Calculated properties

orthorhombic Au1 Nb1 (No. 59) by r2SCAN meta-GGA => calculated energy band gap 0.0 eV
tetragonal Ga2 Ge1 N4 Zn1 (No. 121) by HSE06 hybrid DFT => calculated energy band gap 3.0 eV [measured: Ga2 Ge1 N4 Zn1 (alloy, P63mc): band gap 3.02 eV]